Compound  Symmetry  System  Functional  Volume [Å3/atom]  experiment
ZnO  F-43m, No. 216  (110) in-plane biaxial strain of -1.6%  PBEsol  11.6  unstrained ZnO (P63mc): volume 11.80 Å³/atom (diffraction)
HfSnSe2Te2  P3m1  -  LDA  26.8  -
WTa  P4/nmm, No. 129  -  rSCAN  16.9  -
NbMo4Pt2Ru  P-4m2  -  MACE-MPA-0 (machine-learned potential)  16.0  -
CdZn3S3Se  Pmm2  -  r2SCAN+D3(BJ)  21.4  -
PtSnZr2S8  P3m1, No. 156  -  rVV10  22.2  -
As2O2Se  I4/mmm, No. 139  -  PBEsol  13.9  -
Sn3PtLa2  Imm2, No. 44  -  HISS  27.8  -
HgAu2GeTe4  I-42m, No. 121  under uniaxial strain of +1% in the [100] direction  HSE06  31.6  -
Ga4InAgTe4Se4  P-42m, No. 111  -  r2SCAN+D4  28.3  -
NbTa3K4O12  Im-3m, No. 229  -  SevenNet-0 (machine-learned potential)  13.2  -
NbMg3SbO8  R3m, No. 160  -  SevenNet-l3i5 (machine-learned potential)  12.4  -